First-principles data

According to DFT (PBEsol), Hf6Os5Hg (space group P4/mmm) has a formation energy of -0.56 eV/atom.
At the Eliashberg theory (on r²SCAN's linear response, with PBEsol's spin-orbit correction) level, Ba2Ag3InSn4 (space group P-4m2) shows a product of λ and the phonons' mean square energy in r2SCAN, with any correction for spin-orbit coupling of 54 meV² and a logarithmic mean energy of the phonons that couple in r2SCAN, with any correction for spin-orbit coupling of 6.0 meV.
At the r2SCAN meta-GGA level, Cu3Mo3AsS3 (space group R-3) shows a shear modulus of 53 GPa and a Young's modulus of 138 GPa.
At the r²SCAN+rVV10 level, InSbO₄ (space group Cmmm, no. 65) shows a formation energy of -1.77 eV/atom.
At the r²SCAN+U level, ilmenite-type MnGeO₃ (space group R-3, no. 148) shows a bulk modulus of 184 GPa.
At the r2SCAN meta-GGA level, Mo2Tc (space group I4/mmm) shows a formation energy of 0.05 eV/atom.
At the HSE06 hybrid DFT level, SnCd₃Cu₉Bi₃S₁₃ (space group R3, no. 146) shows a formation energy of -0.42 eV/atom.
Experimentally, GaS (P63/mmc) has a volume of 21.57 Å³/atom (diffraction). At the HSE06+D3 level, GaS (space group C2/m, no. 12) shows a volume of 20.9 Å³/atom.
At the r²SCAN+rVV10 level, Al6Si6B7N7Se6 (space group P3) shows a volume of 17.5 Å³/atom.
At the r2SCAN meta-GGA level, CdSb₂ (space group I4₁22, no. 98) shows a magnetic moment of 0.00 μB/atom.
According to r²SCAN+U, SnNiO₃ (space group R3c, no. 161) (temperature: 300) (remark: without scattering by spins) has a lattice thermal conductivity in its best direction at 300 K by the Boltzmann equation in r2SCAN+U of 22.26 W/(m K), a mean lattice thermal conductivity with one isotope of each element at 300 K by the Boltzmann equation in r2SCAN+U of 20.45 W/(m K), a lattice thermal conductivity along a at 300 K by the Boltzmann equation in r2SCAN+U of 18.85 W/(m K), a lattice thermal conductivity along b at 300 K by the Boltzmann equation in r2SCAN+U of 18.85 W/(m K) and a lattice thermal conductivity along c at 300 K by the Boltzmann equation in r2SCAN+U of 22.26 W/(m K).
According to rev-vdW-DF2, InBiTe (space group Pnma, no. 62) has a calculated band gap of 0.29 eV.
At the HSE06 hybrid DFT level, LaY7O12 (space group C2/c) shows a magnetic moment of 0.00 μB/atom.
At the HSE06, of the electrons alone, at long wavelengths level, Na₂Sr₂S₃O₁₂ (space group I2₁3, no. 199) shows a birefringence of 0.000 and a refractive index of 1.509.
At the MPB, on r²SCAN with the gap of HSE06 level, Ta₂SnO₆ (space group C2/c, no. 15) shows a least pitch of two waveguides at 532 nm of 624 nm.
At the r2SCAN meta-GGA level, Nb₂ZrC₃ (space group P6₃/mmc, no. 194) shows a spread of the superconducting gap over the Fermi surface in r2SCAN, with any correction for spin-orbit coupling of 50 %, a London penetration depth without defects of 62 nm, a coherence length without defects in r2SCAN, with any correction for spin-orbit coupling of 82 nm, a product of λ and the phonons' mean square energy in r2SCAN, with any correction for spin-orbit coupling of 1144 meV² and a logarithmic mean energy of the phonons that couple in r2SCAN, with any correction for spin-orbit coupling of 33.1 meV.